Simulation summary

Within DFT (r2SCAN), trigonal Cs₃As₅O₉ (space group No. 157) (remark: signs depend on the cell's orientation) is found to have a frequency-doubling coefficient d33 of -1.24 pm/V, a frequency-doubling coefficient d31 of 1.12 pm/V and a frequency-doubling coefficient d11 of -0.76 pm/V.
orthorhombic Ba₂CoF₆ (space group No. 64) was studied in r2SCAN+U, where its mean Ba on-site force constant equals 114 N/m, its mean Co on-site force constant equals 210 N/m and its mean F on-site force constant equals 75 N/m.
Within DFT (r2SCAN), tetragonal BaMg₂InGa (space group No. 107) is found to have a λ of 0.33, a relative contribution of the three lowest phonon branches to λ of 30 %, a superconducting Tc of 0.00 K, an anisotropic superconducting transition temperature of 0.00 K, a γ (with electron-phonon mass enhancement) of 6.5 mJ/(K² mol of formula units) and a spin-summed density of states at the Fermi energy of 0.41 per eV per atom.
Experimentally, KLaS2 (R-3m) has a band gap of 3.82 eV (doped, band edge in photoluminescence excitation). Within r2SCAN+rVV10, KLaS2 (space group R-3m) is found to have a computed Eg of 2.94 eV.